Computed values

At the DFT-r2SCAN level, Ge replacing As (Ge_As) (9-fold site) in YRu6As4 in P-6m2 (1 in 12) shows a cell parameter a of 7.131 Å, a lattice parameter c of 3.827 Å, an average bond length at the dopant site (9 nearest neighbors) of 2.526 Å and a volumetric strain based on volume per atom of 0.049 %.

According to DFT-r2SCAN, H replacing O (H_O) in pyrite-type tin dioxide in Pa-3 (1 in 16) has a cell parameter a of 5.133 Å, an average bond length at the dopant site (3 nearest neighbors) of 2.132 Å and a volumetric strain based on volume per atom of 1.899 %.

According to DFT-r2SCAN, Sb substituting for Si (site 1 of 2) in LaYSiO5 in Pc (1 in 4) has a cell parameter a of 9.411 Å, a lattice parameter b of 7.208 Å, a lattice parameter c of 6.875 Å, an average bond length at the dopant site (4 nearest neighbors) of 1.960 Å and a volumetric strain based on volume per atom of 2.616 %.

According to DFT-r2SCAN, Pb replacing Pd (Pb_Pd) in TaPd in P4/nmm (1 in 16) has a cell parameter a of 3.309 Å, a lattice parameter c of 6.090 Å, an average bond length at the dopant site (14 nearest neighbors) of 3.022 Å and a volumetric strain based on volume per atom of 1.708 %.

At the DFT-r2SCAN level, As substituting for In in L12 Pt3In in Pm-3m (6.25% As) shows a cell parameter a of 4.011 Å, an average bond length at the dopant site (12 nearest neighbors) of 2.820 Å and a volumetric strain based on volume per atom of -0.248 %.

According to DFT-r2SCAN, Rh replacing Li (Rh_Li) in ferroelectric lithium niobate (1 in 14) has a cell parameter a of 5.153 Å, a lattice parameter c of 13.94 Å, an average bond length at the dopant site (6 nearest neighbors) of 2.258 Å and a volumetric strain based on volume per atom of 0.978 %.

At the DFT-PBEsol level, BaZnSn in Cmcm shows a cell parameter a of 4.640 Å, a lattice parameter b of 8.051 Å, a lattice parameter c of 9.774 Å, a calculated density of 5.848 g cm⁻³, a mean nearest-neighbour distance of 2.993 Å and a mean Ba–neighbor distance (12 nearest neighbors) of 3.628 Å.

According to DFT-PBEsol, Ti4Co7Ge6 in Im-3m has a cell parameter a of 7.560 Å.

According to DFT-r2SCAN, ordered ZnS0.75Te0.25 in P-4m2 has a cell parameter a of 3.957 Å and a lattice parameter c of 11.05 Å.

According to DFT-PBEsol, Ca2LaIr in Pnma has a cell parameter a of 7.533 Å, a lattice parameter b of 9.570 Å, a lattice parameter c of 6.501 Å, a calculated density of 5.829 g cm⁻³, a mean nearest-neighbour distance of 2.829 Å and a shortest interatomic distance of 2.667 Å.

At the DFT-r2SCAN level, Ni replacing Cr (Ni_Cr) in AgCrTiS4 in P2/m (1 in 4) shows a cell parameter a of 5.961 Å, a lattice parameter b of 3.478 Å, a lattice parameter c of 12.65 Å, an average bond length at the dopant site (6 nearest neighbors) of 2.390 Å and a volumetric strain based on volume per atom of -1.049 %.

According to DFT-r2SCAN, Ti5NbCo6 in C2/m has a cell parameter a of 7.681 Å, a lattice parameter b of 11.73 Å and a lattice parameter c of 4.049 Å.

At the DFT-r2SCAN level, Sr2HfPt4Ge3 in C222 shows a cell parameter a of 6.123 Å, a lattice parameter b of 6.145 Å and a lattice parameter c of 10.79 Å.

At the DFT-PBEsol level, MnIrCoAl in F-43m shows a cell parameter a of 5.834 Å, a calculated density of 11.14 g cm⁻³, a mean nearest-neighbour distance of 2.526 Å and a shortest interatomic distance of 2.526 Å.

According to DFT-HSE06, Pb substituting for Cr in Zn2CrAl3O8 in R-3m (1 in 4) has a cell parameter a of 5.752 Å, a lattice parameter c of 14.50 Å, an average bond length at the dopant site (6 nearest neighbors) of 2.240 Å and a volumetric strain based on volume per atom of 2.627 %.

In experiments on Li7VN4 (P42/nmc), a = 6.758, c = 4.882 Å (diffraction). According to DFT-PBEsol, Li7VN4 (lithium nitridovanadate) in P42/nmc has a cell parameter a of 6.694 Å and a lattice parameter c of 4.832 Å.

According to r²SCAN+D3(BJ), TeAsCl in P63mc has a cell parameter a of 3.888 Å, a lattice parameter c of 12.27 Å, a calculated density of 4.919 g cm⁻³, a mean nearest-neighbour distance of 2.763 Å and a mean interlayer spacing ⟨d⟩ of 6.136 Å.

Experiment gives Ba3Si6N2O12 (P-3) a = 7.5, c = 6.5 Å. At the DFT-HSE06 level, Ba3Si6N2O12 in P-3 shows a cell parameter a of 7.527 Å and a lattice parameter c of 6.519 Å.

At the DFT-r2SCAN level, Ag replacing Hg (Ag_Hg) (site 2 of 4) in ordered HgS0.125Te0.875 in Fmm2 (1 in 16) shows a cell parameter a of 9.140 Å, a lattice parameter b of 18.24 Å, a lattice parameter c of 12.98 Å, an average bond length at the dopant site (4 nearest neighbors) of 2.750 Å and a volumetric strain based on volume per atom of -1.025 %.

At the DFT-PBEsol level, a (110)-oriented film of BAs (boron arsenide) (about 12 Å thick) shows a cell parameter a of 3.378 Å, a lattice parameter b of 4.778 Å, a mean nearest-neighbour distance of 2.043 Å and a separation of the outermost nuclei along the surface normal of 10.48 Å.

According to DFT-r2SCAN, P replacing O (P_O) in Ba4O3 in P-43m (1 in 12) has a cell parameter a of 6.122 Å, an average bond length at the dopant site (4 nearest neighbors) of 3.019 Å and a volumetric strain based on volume per atom of 3.015 %.

At the DFT-r2SCAN level, Si substituting for Ge in Ba5SnGe2 in Fmmm (1 in 8) shows a cell parameter a of 12.35 Å, a lattice parameter b of 12.34 Å, a lattice parameter c of 16.88 Å, a mean shortest interatomic distance from the doping site of 2.559 Å and a volumetric strain based on volume per atom of -0.008 %.

According to DFT-r2SCAN, Ge replacing In (Ge_In) in InPO4 (indium phosphate) in I41/amd (1 in 6) has a cell parameter a of 6.719 Å, a lattice parameter c of 5.879 Å, an average bond length at the dopant site (8 nearest neighbors) of 2.280 Å and a volumetric strain based on volume per atom of 0.494 %.

At the r²SCAN+D3(BJ) level, LiH3NI in P21 shows a cell parameter a of 4.515 Å, a lattice parameter b of 5.908 Å and a lattice parameter c of 7.437 Å.

At the DFT-r2SCAN level, Na replacing Ag (Na_Ag) in Ag3SO4F in P-43m (1 in 12) shows a cell parameter a of 4.983 Å, an average bond length at the dopant site (6 nearest neighbors) of 2.393 Å and a volumetric strain based on volume per atom of -0.707 %.

According to DFT-HSE06, AcLaS4 in Cm has a cell parameter a of 8.216 Å, a lattice parameter b of 5.147 Å, a lattice parameter c of 7.757 Å, a calculated density of 5.056 g cm⁻³, a mean nearest-neighbour distance of 2.627 Å and a cell angle beta (conventional cell) of 98.29 degrees.

At the DFT-r2SCAN level, Fe substituting for Ni in VRuNiGa in I-4m2 (1 in 8) shows a cell parameter a of 3.855 Å, a lattice parameter c of 6.840 Å, an average bond length at the dopant site (12 nearest neighbors) of 2.635 Å and a volumetric strain based on volume per atom of 0.297 %.

According to DFT-r2SCAN, Zn replacing Pd (Zn_Pd) in L12 TiPd3 in Pm-3m (1 in 24) has a cell parameter a of 3.893 Å, an average bond length at the dopant site (12 nearest neighbors) of 2.750 Å and a volumetric strain based on volume per atom of -0.009 %.

According to DFT-r2SCAN, Sb replacing Te (Sb_Te) (site 3 of 5) in a sheet of In2Ga4Te5Se (1 in 15) has a cell parameter a of 4.102 Å, a lattice parameter b of 24.11 Å, a separation of the outermost nuclei along the surface normal of 5.408 Å, an average bond length at the dopant site (3 nearest neighbors) of 2.835 Å and a relative change in area per atom of -0.980 %.

According to DFT-r2SCAN, Sr3Pd4Sn7 in P-1 has a cell parameter a of 4.617 Å, a lattice parameter b of 8.943 Å and a lattice parameter c of 9.137 Å.

At the DFT-r2SCAN level, P replacing Te (P_Te) in Bi2O2Te (bismuth oxytelluride) in I4/mmm (1 in 5) shows a cell parameter a of 3.978 Å, a lattice parameter c of 13.06 Å, an average bond length at the dopant site (22 nearest neighbors) of 3.746 Å and a volumetric strain based on volume per atom of 1.538 %.

According to DFT-HSE06, Ge replacing Ti (Ge_Ti) in ramsdellite titanium dioxide in Pnma (1 in 8) has a cell parameter a of 9.407 Å, a lattice parameter b of 2.944 Å, a lattice parameter c of 4.856 Å, an average bond length at the dopant site (6 nearest neighbors) of 1.905 Å and a volumetric strain based on volume per atom of -1.283 %.